We ran r²SCAN+D3(BJ) on AsI3 (R-3) (uniaxial [1-100] strain of -0.8%) and found that its strain energy per atom is 0.203 meV per atom and its uniaxial stress (tension positive) is -0.192 GPa.
We ran rigid-ion Morse (force field) on Sn3SrBa2O9 (P4/mmm) (+1.5% biaxial strain parallel to (001)) and found that its V/N is 14.1 A^3/atom.
We ran PBE on Al2Ga3InN6 (P-4m2) (biaxially strained by -2.25% in the (110) plane, cell otherwise fixed) and found that its theoretical E_gap is 1.57 eV.
We ran PET-OMat-S (machine-learned potential) on Cs3Bi (Fm-3m) and found that its V/N is 54.0 A^3/atom.
We ran PBEsol on GeSiO4 (P6_3) and found that its direction-averaged hole mass mh (harmonic mean) is 2.105 m_0.
We ran PBE on BeTe (F-43m) (remark: doubtful) and found that its Hill shear modulus is 38.27 GPa and its VRH Young's modulus is 105.1 GPa.
We ran PBE on YNaF4 (R-3m) (uniaxial [0001] strain of +1.5%) (remark: doubtful) and found that its lowest optical phonon frequency at Γ (imaginary shown as negative) is 90.05 cm⁻¹.
When NbScPb2O6 (P4/mmm) is calculated with SevenNet-l3i5 (machine-learned potential), the E_form is -2.22 eV/atom.
We ran r2SCAN on SnTiBa2O6 (P4/mmm) (under uniaxial strain of +2% in the [001] direction, other dimensions fixed) and found that its strain energy per atom is 4.247 meV per atom and its uniaxial stress (tension positive) is 5.370 GPa.
When Ru2HfSc (P4/mmm) is calculated with r²SCAN+rVV10, the DOS near EF (about ±0.2 eV) is 0.425 states/eV per atom and the average Fermi velocity is 6.449 10⁵ m/s.
We ran LDA on a freestanding sheet of Sb2Te3 (biaxially strained in plane by -0.5%) (remark: without LO-TO splitting) and found that its highest phonon wavenumber at q = 0 (without LO–TO splitting) is 182 cm⁻¹.
When GeSi9 (I-4) is calculated with PBE, the theoretical E_gap is 0.60 eV.
When AuTi (Pm-3m) (using the TiZn cell parameters) is calculated with PW91 (remark: doubtful), the magnetic moment is 0.37 μB per atom.
When NbScCS (R3m) is calculated with r2SCAN, the theoretical E_gap is 0.00 eV.
We ran rigid-ion Morse (force field) on ZrGeO4 (P2_12_12) (remark: without LO-TO splitting) and found that its highest phonon wavenumber at q = 0 (without LO–TO splitting) is 922 cm⁻¹. As measured, ZrGeO4 (I41/a) has a highest zone-centre phonon of 802 cm⁻¹ (powder, Raman spectroscopy).
We ran AM05 on Ta2SrBa3O9 (P-3m1) (biaxially strained by +2% in the (11-20) plane, cell otherwise fixed) and found that its strain energy per atom is 8.164 meV per atom and its average in-plane stress (tensile positive) is 3.884 GPa.
We ran SCAN on SnZnNiCo (P4mm) (-2.4% biaxial strain parallel to (001)) and found that its magnetic moment is 0.33 μB per atom.
We ran PBE on OsS2 (Pa-3) (on the lattice of FeS2) and found that its average nearest-neighbor distance is 2.175 Å and its ⟨d⟩ from the Os site to its 6 NNs is 2.260 Å.
When dhcp Al (P = 1.5 GPa) is calculated with PET-OMAD-S (machine-learned potential) (remark: without LO-TO splitting), the highest phonon wavenumber at q = 0 (without LO–TO splitting) is 320 cm⁻¹.
When a freestanding sheet of MnPS3 (biaxially strained in plane by +1.5%) is calculated with r2SCAN, the CBM depth below vacuum is 4.86 eV.
We ran MEAM (force field) on Ni4Co2FeMn (Pmm2) (uniaxial [100] strain of +1%) and found that its V/N is 11.3 A^3/atom.
When PtTa4C4Sn (P3m1) (at 1.5 GPa) is calculated with PBEsol, the lattice parameter along the a axis is 3.570 Å, the lattice constant c is 14.00 Å, the volumetric mass density is 11.67 g/cm3, the average nearest-neighbor distance is 2.132 Å, the shortest Pt nearest-neighbour distance is 2.516 Å and the longest Pt–X distance (X = first-shell neighbor) is 2.657 Å.
When InSc4N5 (R-3m) (+2% biaxial strain parallel to (0001)) is calculated with r2SCAN, the strain component in the direction normal to (0001) is -0.893 %.
When InAlAs2 (Pmn21) is calculated with PBEsol, the V/N is 25.4 A^3/atom.
We ran PBE on Ge5STe4 (I4/mmm) and found that its volumetric mass density is 5.795 g/cm3, its average nearest-neighbor distance is 2.848 Å, its lattice parameter along the a axis is 4.191 Å, its lattice constant c is 29.55 Å and its ⟨d⟩ from the Ge site to its 6 NNs is 2.964 Å.
When hcp Ag (P6_3/mmc) is calculated with PBE (remark: without LO-TO splitting), the highest phonon wavenumber at q = 0 (without LO–TO splitting) is 158 cm⁻¹.
When Mo4SSe7 (Cm) (+2.4% biaxial strain in the (100) plane, other dimensions held) is calculated with PBE+D3(BJ), the average nearest-neighbor distance is 2.512 Å, the shortest Mo nearest-neighbour distance is 2.420 Å and the longest Mo–X distance (X = first-shell neighbor) is 2.556 Å.
When MgO (P63mc) (on the lattice of ZnO) is calculated with PBE, the me* is 0.34 m_0.
When Ni3Mn (P4/mmm) is calculated with PBEsol, the E_form is 0.04 eV/atom.
When NbTaCs2O6 (Pmm2) (-3.6% biaxial strain parallel to (001)) is calculated with PBEsol, the theoretical lowest direct bandgap is 2.379 eV.
We ran PBE0@PBE on Au7LiO4 (C2/m) and found that its theoretical lowest direct bandgap is 2.056 eV.
When Ti3ZrO8 (C222) (+2.4% biaxial strain parallel to (100)) is calculated with PBEsol, the lattice parameter along the a axis is 5.256 Å, the length of lattice vector b is 10.13 Å, the lattice constant c is 5.544 Å, the volumetric mass density is 4.082 g/cm3, the average nearest-neighbor distance is 1.944 Å and the shortest O nearest-neighbour distance is 1.914 Å.